Simulation summary

Calculations on NaAgYInI6 (R3) (+2% biaxial strain in the (0001) plane) with DFT (PBEsol) (remark: without LO-TO splitting) yield a highest Γ-point phonon frequency of 155 cm⁻¹.
With DFT (r2SCAN), we obtain for Mg2NiN2 (C2/m) (+1.5% biaxial strain in the (001) plane) a density of states within about 0.2 eV of the Fermi energy of 0.125 states/eV per atom, an E_strain of 4.146 meV per atom and an average in-plane normal stress (+ tensile, − compressive) of 3.611 GPa.
With DFT (PBEsol), we obtain for TiNbWAl (#139) a density of states within about 0.4 eV of the Fermi energy of 0.602 states/eV per atom, a G_VRH of 72.32 GPa, a Hill-averaged Young's modulus of 190.3 GPa, a frequency of the highest optical mode at Γ in the computed cell of 340.9 cm⁻¹, a ΔH_mix relative to Ti2WAl (P4/mmm) and Nb2WAl (P4/mmm) of -24.65 meV per atom and a Poisson's ratio (Voigt–Reuss–Hill average) of 0.316.
Calculations on Cd3Sn (P4/mmm) (on the lattice of In3Sn) with DFT (PBEsol) (remark: doubtful) yield a density of states within about 0.2 eV of the Fermi energy of 0.457 states/eV per atom and an average Fermi velocity of 11.76 10⁵ m/s.
Calculations on cesium dichloroiodide (CsICl2) (#194) with DFT (r2SCAN) yield an average volume per atom of 53.5 Å³ per atom. In the lab, CsICl2 (R-3m) shows a volume of 35.27 Å³/atom (diffraction).
With DFT (PBEsol), we obtain for ZnZr3 (#63) a density of states within about 0.2 eV of the Fermi energy of 1.307 states/eV per atom.
Calculations on Ta8AlGaGe2 (P422) (+1.2% biaxial strain in the (001) plane) with DFT (r2SCAN) (remark: doubtful) yield an E_strain of 5.822 meV per atom.
Calculations on Cu3Zn (#25) with hybrid DFT (HSE06) yield a computed band gap of 0.00 eV.
With HISS+SOC, we obtain for rutile-type iridium oxide (+2% [100] uniaxial strain) an average volume per atom of 10.4 Å³ per atom. Measurements on unstrained IrO2 (P42/mnm) find a volume of 10.68 Å³/atom (diffraction).
With WC, we obtain for CaAg3Zn2 (#65) a density of states within about 0.2 eV of the Fermi energy of 0.441 states/eV per atom.
Calculations on LaIrNi (#187) with PET-OMat-S (machine-learned potential) yield a formation enthalpy of -0.51 eV atom⁻¹.
Calculations on NbCoGa2 (P4/mmm) with DFT (PBEsol) yield a density of states within about 0.2 eV of the Fermi energy of 0.525 states/eV per atom, an average Fermi velocity of 4.057 10⁵ m/s, a spin polarization around the Fermi energy of 16.94 % and a highest spin magnetic moment among all atomic sites of 0.349 μB.
Calculations on Al2TeSe4 (I4/m) with PBEsol+D3(BJ) (remark: doubtful: the k-points may have missed a band edge, or a crossing of bands) yield an electron effective mass m* of 0.90 m0.
With hybrid DFT (HSE06), we obtain for HfTa2WO10 (#99) a ρ_calc of 7.266 g cm⁻³, an average distance from each atom to its closest neighbor of 1.840 Å, an a-axis length of 7.103 Å, a unit cell dimension c of 4.005 Å and a Ta-site bond length averaged over the 4 nearest neighbours of 1.850 Å.
With PET-OMAD-S (machine-learned potential), we obtain for IGZO (InGaZnO4) (#160) (P = 2.5 GPa) an average κ_L at 300 K of 18.62 W/(m K), a 300 K lattice thermal conductivity (LTC) transverse to the c axis of 22.52 W/(m K), a c-axis κ_lat at 300 K of 10.82 W/(m K) and an average κ_L at 300 K (isotopically pure) of 19.12 W/(m K).
Calculations on ordered GaP0.6As0.4 (#5) with HLE16 yield a computed smallest direct gap of 1.645 eV. Experiment gives GaP0.6As0.4 (alloy, F-43m) a smallest direct gap of 2.16 eV (polycrystal, 1e+17 carriers per cm³, 300 K, electroreflectance).
With DFT (PBEsol), we obtain for Mg3BN3 (P4/mmm) (-1.5% biaxial strain in the (001) plane) (remark: without LO-TO splitting) a highest Γ-point phonon frequency of 1755 cm⁻¹.
Calculations on MoPd (Pmma) with DFT (r2SCAN) yield an electron-phonon resistivity at 300 K of 20.5 μΩ cm.
With r²SCAN+D4, we obtain for CuBiS2 (R-3m) a static dielectric constant of 31.4.
With PBEsol+SOC, we obtain for ordered Sn0.5Ge0.5 (#186) a density of states within about 0.2 eV of the Fermi energy of 0.041 states/eV per atom.
Calculations on Mg2ZrPt3 (#123) with mBEEF yield a computed band gap of 0.00 eV.
Calculations on L11 PdAg with HISS yield a density of states within about 0.2 eV of the Fermi energy of 0.298 states/eV per atom and an average Fermi velocity of 9.010 10⁵ m/s.
Calculations on NiAgCu2 (#99) with MACE-MPA-0 (machine-learned potential) yield a bulk modulus K of 125 GPa.
Calculations on ZrWSi (#46) with hybrid DFT (HSE06) yield a density of states within about 0.2 eV of the Fermi energy of 0.381 states/eV per atom.